Calculated properties

Crystal, Symmetry, System, experimental value, Method, Remark, Result
GaIn4As2Sb3, #119, -, -, HSE06, -, calculated smallest direct gap 0.207 eV
Au4AgCuAl2, #166, -, -, MACE-MPA-0 (machine-learned potential), without LO-TO splitting, top optical phonon 199 cm⁻¹
Ta4Ir5P5, #82, -, -, HSE06, -, volume 17.7 Å³ per atom
A15 V3Pd, Pm-3n, +1.5% uniaxial strain along [111], -, HSE06, -, "density of states within about 0.2 eV of the Fermi level 1.134 states/eV per atom; energy relative to the unstrained cell 1.984 meV/atom; uniaxial stress, positive in tension 3.077 GPa"
ZnIn2SnAs4, I-42m, -, -, SG4, -, shear modulus (Hill average) 27.64 GPa; Young's modulus (Hill average) 71.73 GPa; elastic constant C11 82.33 GPa; elastic constant C12 46.99 GPa; elastic constant C13 47.04 GPa; elastic constant C33 84.35 GPa
Ti9Mn3CN2, #164, -, -, MACE-MPA-0 (machine-learned potential), -, shear modulus (Hill average) 73.25 GPa; Young's modulus (Hill average) 188.3 GPa; elastic constant C11 243.2 GPa; elastic constant C12 97.41 GPa; elastic constant C13 98.98 GPa; elastic constant C33 236.8 GPa
Au3Sb2, #72, -, -, BEEF-vdW, doubtful: it includes the strain energy of another functional's geometry, energy of formation 0.04 eV per atom
Cd3SiO, #74, constrained to the Ca3SiO lattice, -, N12, -, calculated band gap 0.00 eV
Au3Cu, #221, biaxially strained by +1% in the (111) plane, -, PBEsol, doubtful, density of states within about 0.2 eV of the Fermi level 0.309 states/eV per atom; mean Fermi velocity 8.605 10⁵ m/s; energy relative to the unstrained cell 0.949 meV/atom
Y3Pt2Ni3, #189, -, -, SevenNet-0 (machine-learned potential), -, energy of formation -0.74 eV per atom
Zn4SSe3, #38, -, -, r2SCAN, -, volume 21.9 Å³ per atom
CuTaF6, #132, -, -, PET-MAD-S 1.6 (machine-learned potential), -, volume 12.6 Å³ per atom
LuBiO2, R-3m, -0.75% uniaxial strain along [0001], -, PBEsol, -, "density of states within about 0.2 eV of the Fermi level 0.130 states/eV per atom; energy relative to the unstrained cell 0.819 meV/atom; uniaxial stress, positive in tension -1.822 GPa"
HfZrSn2As2, #99, -, -, r2SCAN, -, volume 21.6 Å³ per atom
MnSO4, Cmcm, -, volume 12.09 Å³/atom (diffraction), MACE-MPA-0 (machine-learned potential), -, volume 12.9 Å³ per atom
MgBePb4S6, #8, -, -, PET-MAD-S 1.6 (machine-learned potential), without LO-TO splitting, top optical phonon 521 cm⁻¹
HfSc2PdCu2Zn3, #38, biaxially strained by -1.5% in the (001) plane, -, PBEsol, -, "density of states within about 0.2 eV of the Fermi level 0.724 states/eV per atom; energy relative to the unstrained cell 3.526 meV/atom; mean in-plane stress, positive in tension -2.299 GPa"
Al2Au2Sn, #156, -, -, MACE-MPA-0 (machine-learned potential), -, elastic constant C11 74.90 GPa; elastic constant C12 65.60 GPa; elastic constant C13 56.87 GPa; elastic constant C33 74.52 GPa; elastic constant C44 10.05 GPa
brookite TiO2, #61, +1.5% strain applied along the [100] axis, "unstrained TiO2 (anatase, I41/amd): hole mass 0.8 m_e (298 K)", PBEsol, -, "hole mass (harmonic mean over directions) 1.519 m_e; energy relative to the unstrained cell 1.395 meV/atom; uniaxial stress, positive in tension 2.888 GPa"
Sn2Pb2SSe3, P3m1, at 1.5 GPa, -, r2SCAN, -, hole mass (harmonic mean over directions) 0.275 m_e
ZrTiPt2Si2, R3m, -, -, RPA@r²SCAN, -, energy of formation -0.95 eV per atom
Ga4Al3N3As4, #44, -, -, r2SCAN, -, longest distance from Ga to its first shell of neighbours 2.382 Å
Hf2VCr2N5, #160, -, -, PBEsol+DMFT, -, largest lasting moment of a d shell in the paramagnet 1.813 μB; largest instantaneous moment of a d shell 2.377 μB
CuOF, Pna21, -, -, LDA, -, density of states within about 0.4 eV of the Fermi level 0.635 states/eV per atom; largest spin moment on one atom 0.000 μB
NiPtTe10, #12, biaxially strained by +1% in the (001) plane, -, r2SCAN, -, lattice constant a 10.52 Å; lattice constant b 8.222 Å; lattice constant c 9.829 Å; density 7.079 g/cm³; mean distance to the nearest neighbour 2.718 Å; shortest distance from Ni to its first shell of neighbours 2.595 Å
CdGe2, R-3m, -, -, HSE06, doubtful: it includes the strain energy of another functional's geometry, energy of formation 0.26 eV per atom
AgCuBi, I4/mmm, -, -, PBEsol, without LO-TO splitting, top optical phonon 186 cm⁻¹
Sr2NF, #227, -, -, HSE06, -, mean electron mass 0.37 electron masses
Sr3MoO6, P21/c, -2% biaxial strain in the (100) plane, -, r2SCAN, -, "energy relative to the unstrained cell 5.681 meV/atom; mean in-plane stress, positive in tension -2.847 GPa"
Ba3V2O7, #139, "AFM, alternating (110) planes", -, PBEsol, doubtful: a label or description may not fit the structure that was computed, energy relative to the ferromagnetic start -0.23 meV per V atom
TaSi5CGe5, P3m1, -, -, PET-OMAD-S (machine-learned potential), -, lowest optical phonon at the zone centre (negative if imaginary) 23.75 cm⁻¹
InAl3PBi3, Pmm2, -, -, PET-OMAD-S (machine-learned potential), -, lowest optical phonon at the zone centre (negative if imaginary) 25.50 cm⁻¹